Computed values

DFT-PBE predicts that SnSi4C5 (I-4m2, No. 119) has a mean atomic volume of 11.5 Å^3/atom.
DFT-PBE gives Co2AlSb (Pmn21, No. 31) a mean atomic volume of 14.2 Å^3/atom.
DFT-r2SCAN predicts that RuSb4 (P21/c, No. 14) has a mean atomic volume of 25.4 Å^3/atom.
DFT-PBE gives Cs2Ba3Sr3 (R3m, No. 160) a mean atomic volume of 67.0 Å^3/atom.
BLYP gives K2NiF4-type Sr2ZrO4 ((001) biaxial strain, ε = -1.5%) a mean atomic volume of 16.0 Å^3/atom.
DFT-PBE predicts that In2GaAlS6 (P-6m2, No. 187) has a mean atomic volume of 21.5 Å^3/atom.
DFT-PBEsol gives LiAg2P (Fm-3m, No. 225) a mean atomic volume of 15.1 Å^3/atom.
PET-OMAD-S+D3(BJ) (machine-learned potential) predicts that GaAlN2 (P3m1, No. 156) has a mean atomic volume of 10.7 Å^3/atom.
rVV10 gives Ge2Ga2S5 (P-3m1, No. 164) a mean atomic volume of 20.1 Å^3/atom.
DFT-PBEsol gives ScGa2AlN4 (P-42m, No. 111) (at a pressure of 12 GPa) a mean atomic volume of 11.1 Å^3/atom.
DFT (LDA) gives Bi2Sb2Se3STe2 (R3m, No. 160) a mean atomic volume of 27.6 Å^3/atom.
rev-vdW-DF2 predicts that Pb2ZnO3 (P4mm, No. 99) has a mean atomic volume of 17.9 Å^3/atom.
PET-OMAD-S (machine-learned potential) predicts that CdZnTe2 (R3m, No. 160) has a mean atomic volume of 31.1 Å^3/atom.
When SiO2 (P3221) is measured, the volume is 12.56 Å³/atom (298 K, diffraction). r2SCAN+D3(BJ) gives SiO2 (I-42d, No. 122) a mean atomic volume of 14.5 Å^3/atom.
DFT (LDA) predicts that ScSb3SeTe5 (Pm, No. 6) has a mean atomic volume of 29.4 Å^3/atom.
DFT-PBE gives SnZrGe2 (P3m1) a mean atomic volume of 24.4 Å^3/atom.